DFT results

Formula & Space group & System & Method & Remark & Result & experiment \\
\hline
trigonal Ti3NbMn6Al2(11-22) & P3m1 & - & r²SCAN & - & surface energy γ 2.11 J m-2 & - \\
monoclinic MgTiO2 & C2 & - & r²SCAN+U & - & modulus of elasticity in shear 101 GPa; Young's modulus E 252 GPa & - \\
orthorhombic TmCrGe & Amm2 & - & r²SCAN & - & volumetric mass density 8.34 g/cm³; total DOS at the Fermi energy 0.229 per eV per atom & - \\
LaRuF7 & P21/c & - & r²SCAN+rVV10 & - & formation energy per atom -3.10 eV atom⁻¹ & - \\
rock-salt SrO & Fm-3m & - & diffusion Monte Carlo on cohesion (with LDA's fixed nodes) & - & E_coh (DMC) 5.23 eV atom⁻¹ & cohesive energy 5.2008 eV per atom (cubic, 0 K) \\
orthorhombic Zn3InN3 & Cmc2_1 & - & r²SCAN & - & volumetric mass density 6.22 g/cm³; E_hull (compound itself excluded from the hull) 11 meV per atom; atomization energy per atom 3.06 eV atom⁻¹ & - \\
monoclinic FeIn2Te4 & Cm & - & r²SCAN & - & formation energy per atom -0.31 eV atom⁻¹ & - \\
Mn3Ga2Si4 & Cmcm & - & PBEsol & - & compression modulus 178 GPa & - \\
Al2MoO6 & Pbcn & - & r²SCAN & - & formation energy per atom -2.70 eV atom⁻¹ & - \\
trigonal InIrO & P-3 & - & r²SCAN & - & average volume per atom 14.4 Å³/atom & - \\
MgIn & I41/a & (130) surface & r²SCAN & - & electron work function 3.95 eV & - \\
AuRuF7 & P21/m & - & HSE06+D3 & - & magnetization M 0.00 μB/atom & - \\
trigonal MgAl3O & P3m1 & spin-paired calculation & r²SCAN & - & volumetric mass density 2.92 g/cm³; atomization energy per atom 4.17 eV atom⁻¹; total DOS at the Fermi energy 0.208 per eV per atom & - \\
triclinic Sc2V3Sb4 & P-1 & - & r²SCAN+rVV10 & - & average volume per atom 21.5 Å³/atom & - \\
monoclinic TaW2N5 & C2/m & - & r²SCAN & - & average volume per atom 11.7 Å³/atom & - \\
trigonal Na2SiH6 & P-3m1 & - & HSE06 & - & calculated band gap 1.88 eV & - \\
orthorhombic La2Fe3Sn5 & Pmma & - & r²SCAN & - & maximum local magnetic moment 2.99 Bohr magnetons; magnetization 0.41 T; Fermi-level spin polarization magnitude 28 % & - \\
triclinic Ni2SiO5 & P-1 & - & r²SCAN+U & the magnetic order is undecided & maximum local magnetic moment 1.72 Bohr magnetons; magnetization 0.03 T; energy advantage of parallel spin alignment over the best alternative arrangement -1 meV per magnetic atom & - \\
trigonal Ti2Ni3Bi3 & P3m1 & - & r²SCAN+rVV10 & the magnetic order is undecided & magnetization M 0.03 μB/atom & - \\
cubic strontium chromite & - & spin-paired calculation & r²SCAN & - & formation energy per atom -2.54 eV atom⁻¹ & - \\
orthorhombic Sc2Pd3PtGa2(110) & Pmc2_1 & - & r²SCAN & - & electron work function 3.99 eV & - \\
monoclinic HfTi2N4 & C2/m & - & r²SCAN & - & average volume per atom 13.0 Å³/atom & - \\
rhombohedral CsRb2TlAt4(01-18) & R-3m & - & r²SCAN+rVV10 & - & ionization potential 5.00 eV & - \\
Sm2MgO4 & Pbam & - & r²SCANh & 4f levels left out & calculated band gap 3.70 eV & - \\
Sr3Co2O6 & R-3c & - & r²SCAN+U & - & volumetric mass density 5.69 g/cm³; E_hull (compound itself excluded from the hull) -8 meV per atom & - \\
orthorhombic ZnSnSe2 & Pmn2_1 & - & r²SCAN+rVV10 & - & formation energy per atom -0.63 eV atom⁻¹ & - \\
monoclinic Mn2InGaAl2Te6Se2 & Pm & - & r²SCAN+rVV10 & - & magnetization M 0.00 μB/atom & - \\
trigonal ZrPdB & P321 & - & r²SCAN & - & average volume per atom 13.6 Å³/atom & - \\
monoclinic InVTe3 & P2_1/m & - & r²SCAN+rVV10 & - & formation energy per atom -0.42 eV atom⁻¹ & - \\
MgTe & P63/mmc & - & an optimally tuned hybrid with spin-orbit coupling & - & calculated band gap 1.85 eV & MgTe (F-43m): band gap 3.6 eV \\
Ni3Pd5Cu4 & P4/mmm & - & r²SCAN & - & formation energy per atom -0.06 eV atom⁻¹ & - \\
tetragonal zinc thioindate & I-4 & - & r²SCAN & - & volumetric mass density 4.15 g/cm³; E_hull (compound itself excluded from the hull) 12 meV per atom; atomization energy per atom 3.40 eV atom⁻¹ & ZnIn2S4 (layered hexagonal): density 4.38 g/cm³ \\